Formula	Symmetry	Case	Theory	Result	experimental value
trigonal Hf2ZrNbS8	#156	+1.6% [1-100] uniaxial strain	optB88-vdW	N(E) within ~0.4 eV of EF 0.240 states/eV per atom	-
LuVO3	Pnma	at 10 GPa	OFR2	N(E) within ~0.4 eV of EF 0.399 states/eV per atom; spin polarization around the Fermi energy 99.92 %; maximum local spin moment 1.792 μB	LuVO3 (Pnma) at ambient pressure: ordered moment = 1.2 μB (single crystal, for V, single-crystal neutron diffraction and spherical neutron polarimetry)
Zr4Pt7Ge6	Im-3m	-	AM05	N(E) within ~0.4 eV of EF 0.734 states/eV per atom	-
monoclinic Al8N4P2SbAs	#8	-	HSE	N(E) within ~0.4 eV of EF 0.139 states/eV per atom	-
orthorhombic W2VSnS8	#44	-2.25% isotropic strain within the (010) plane	r2SCAN+D3(BJ)	N(E) within ~0.4 eV of EF 0.205 states/eV per atom; spin polarization around the Fermi energy 32.40 %; maximum local spin moment 1.257 μB; strain-induced change in total energy 14.56 meV/atom; average in-plane stress (tensile positive) -5.629 GPa	-
marcasite CoN2	-	-	r²SCAN	N(E) within ~0.4 eV of EF 0.276 states/eV per atom; spin polarization around the Fermi energy -7.36 %; maximum local spin moment 0.565 μB	-
PdNi4Cu4In3	P3m1	at 3 GPa	r²SCAN	N(E) within ~0.4 eV of EF 0.500 states/eV per atom	-
Ti2ZrMoS8	P2/m	-0.75% uniaxial strain along [100]	HSE	N(E) within ~0.4 eV of EF 0.105 states/eV per atom; spin polarization around the Fermi energy 77.95 %; maximum local spin moment 1.490 μB	-
SnZr3Se6Te2	P3m1	at 4.5 GPa	r2SCAN+rVV10	N(E) within ~0.4 eV of EF 0.210 states/eV per atom	-
Pu2C3-type Y2C3	-	-	revTPSS	N(E) within ~0.4 eV of EF 0.342 states/eV per atom	-
monoclinic Y6AsP4Bi	#12	under uniaxial strain of +1.6% in the [001] direction, other dimensions fixed	r²SCAN	N(E) within ~0.4 eV of EF 0.104 states/eV per atom; strain-induced change in total energy 2.836 meV/atom; uniaxial normal stress (compression negative) 2.338 GPa	-
monoclinic SrNiPt3S5O3	#8	-	BLYP	N(E) within ~0.4 eV of EF 0.329 states/eV per atom; spin polarization around the Fermi energy 13.37 %; maximum local spin moment 1.231 μB	-